When a neutral Al antisite on the In site in trigonal AlScInN3 (P3m1) (24-atom supercell, elemental reference states) is calculated with r2SCAN, the formation energy E_f is -2.47 eV. When an Ag-on-Fe substitution in C11b Al2Fe (11.1% Ag doping) is calculated with PBE, the net spin magnetization integrated over the cell is 0.969 μB and the largest local magnetic moment (spin contribution) is 0.351 μB. We ran PBE on triclinic InScSiGeO7 (P1) and found that its V/N is 12.6 A^3/atom. When the orthorhombic PdPtGeSi(100) surface (Pmn21) (slab thickness = 7.2 Å) is calculated with PBEsol, the surface energy σ is 1.54 J/m2. We ran PET-OMat-S (machine-learned potential) on the (0001) surface of Pt2Al3 (P-3m1) (10.5 Å film) and found that its surface energy σ is 1.36 J/m2. When a neutral Sn interstitial in CoSn2 (I4/mcm) (24-atom cell) is calculated with PBE, the D(E) averaged from about 0.4 eV below to about 0.4 eV above EF is 0.510 states/eV per atom, the spin polarisation in the vicinity of the Fermi level is -5.88 %, the net spin magnetization integrated over the cell is 2.244 μB and the largest local magnetic moment (spin contribution) is 0.981 μB. When a Bi-on-Te substitution in rhombohedral PbSnTe2 (R-3m) (1/14 substitution) is calculated with r²SCAN+rVV10, the ΔE_sub is 1.32 eV. We ran PBEsol on a neutral Te vacancy (site 5 of 6) in a sheet of Bi3SbTe6 (20-atom cell, from the pure elements) and found that its formation energy E_f is 1.27 eV. Measurements on In0.5Ga0.5N (alloy, wurtzite, P63mc) find a band gap of 1.75 eV (film, 295 K, optical absorption). When InGaN2 (R3m) is calculated with PBE, the calculated largest gap near EF is 0.250 eV and the calculated energy gap between occupied and unoccupied states is 0.250 eV. We ran PBEsol on the trigonal TaZr2C3(10-10) surface (P-3m1) (slab thickness = 8.4 Å) and found that its work function is 3.61 eV. When a neutral C vacancy (next to 4 W) in WSiC2 (P3m1) (32-atom cell, from the pure elements) is calculated with rSCAN (remark: doubtful: it includes the strain energy of another functional's geometry), the formation energy E_f is 0.06 eV. We ran AM05 on monoclinic ordered PdSi0.75Ge0.25 (Pm) and found that its D(E) averaged from about 0.4 eV below to about 0.4 eV above EF is 0.264 states/eV per atom.